Compound & Space group & Case & Method & Remark & Result & experiment \\
\hline
aluminum tetraoxycarbide & Cmc21 & - & G0W0 with the Bethe-Salpeter equation (from r2SCAN) & estimated for the indirect exciton, with the direct one at 5.82 eV & calculated G0W0+BSE optical gap 5.68 eV & - \\
ordered Mg0.5Zn0.5Fe2O4 & F-43m & - & r2SCAN+U & - & elastic shear modulus 74 GPa; Young's modulus of elasticity 196 GPa & - \\
ZnAl2GeN4 & Pmn21 & (010) surface & DFT (r2SCAN) & - & IP 5.47 eV & - \\
double perovskite Sr2AlTaO6 & Fm-3m & - & DFT (r2SCAN) & - & calculated VBM–CBM gap 4.18 eV & - \\
La2RhGe3 & P6/mmm & (30-31) surface & DFT (r2SCAN) & - & specific surface energy 1.14 J/m² & - \\
La2MoO6 & P212121 & - & DFT (r2SCAN) & - & mean atomic volume 15.0 Å³/atom & La2MoO6 (I-42m): volume = 14.85 Å³/atom (diffraction) \\
(11-21)-oriented Cr5Ga surface & P-3m1 & - & DFT (r2SCAN) & - & electron work function 4.13 eV & - \\
(0001)-oriented Ti10Ga3Sb3 surface & P-62m & - & DFT (r2SCAN) & - & specific surface energy 1.54 J/m² & - \\
PrRuGe & P4/nmm & - & DFT (r2SCAN) & - & formation enthalpy -0.72 eV per atom & - \\
K2AuP & Cmcm & - & r2SCAN+rVV10 & - & calculated density 4.67 g cm⁻³; E_hull (compound itself excluded from the hull) -64 meV per atom; cohesive energy of the solid 2.88 eV per atom & - \\
NaCuO & I4/mmm & - & DFT (r2SCAN) & - & mean atomic volume 14.9 Å³/atom & volume = 15.27 Å³/atom (diffraction) \\
CdV2O4 & Fd-3m & (100) surface & DFT (r2SCAN) & - & specific surface energy 1.21 J/m² & - \\
BaSi(PO4)2 & C2/m & (101) surface & DFT (r2SCAN) & - & specific surface energy 0.78 J/m² & - \\
Bi5Al2O12 & C2/m & - & DFT (r2SCAN) & - & mean atomic volume 13.2 Å³/atom & - \\
silver selenide & Pnma & - & hybrid DFT (HSE06) & - & calculated Eg (direct) 0.36 eV; calculated band-gap energy (incl. SOC) 0.26 eV & Ag2Se (P212121): band gap = 0.2 eV (polycrystal) \\
CaMn4Al8 & I4/mmm & - & DFT (PBEsol) & - & calculated density 4.13 g cm⁻³; E_hull (compound itself excluded from the hull) 25 meV per atom; density of states at the Fermi level 0.48 per eV per atom & - \\